Computed values

GGA-PBE predicts that ordered Ta0.25Nb0.75O2 (Cmmm, #65) ((001) biaxial strain, ε = -1%) has a V/N of 11.9 Å³ per atom.
PET-OMAD-S+D3(BJ) (machine-learned potential) gives Ca3 O1 Si1 (Imma, #74) a V/N of 19.4 Å³ per atom. When Ca3 O1 Si1 (Pnma) is measured, the volume is 20.98 Å³/atom (diffraction).
GGA-PBE predicts that Cu1 Ni2 W1 (Fm-3m, #225) has a V/N of 12.3 Å³ per atom.
PET-OMat-S (machine-learned potential) gives ordered Na0.5Li0.5MgF3 (Amm2, #38) ((100) biaxial strain, ε = -2%) a V/N of 10.7 Å³ per atom.
RPBE gives MoPt2Ni2Si4 (P3m1) a V/N of 15.5 Å³ per atom.
r²SCAN predicts that B1 Bi1 In1 Pd6 (P-6, #174) has a V/N of 15.9 Å³ per atom.
GGA-PBEsol gives Co3 Ni1 Si8 (Pm-3m, #221) a V/N of 12.6 Å³ per atom.
LDA gives ordered AlP0.5As0.5 (P3m1, #156) a V/N of 21.2 Å³ per atom.
GGA-PBE predicts that Cu2 O2 Pb1 (I41/amd, #141) has a V/N of 15.6 Å³ per atom. Experimentally, Cu2 O2 Pb1 (C2/c) has a volume of 15.08 Å³/atom (diffraction).
r²SCAN+rVV10 predicts that Al1 B2 N3 (Fmm2, #42) has a V/N of 10.0 Å³ per atom.
PET-OMAD-S (machine-learned potential) gives In2 Pt3 (P63/mmc, #194) (-1.5% uniaxial deformation along [0001]) a V/N of 18.3 Å³ per atom.
PBE+U gives GdCrGe3 (P63/mmc) a V/N of 18.4 Å³ per atom.